Q: What does rev-vdW-DF2 give for bcc K?
A: The B_0 is 4 GPa.
Experimentally, K (Im-3m) has a bulk modulus of 3.2 GPa (experimental value quoted from Kittel's table).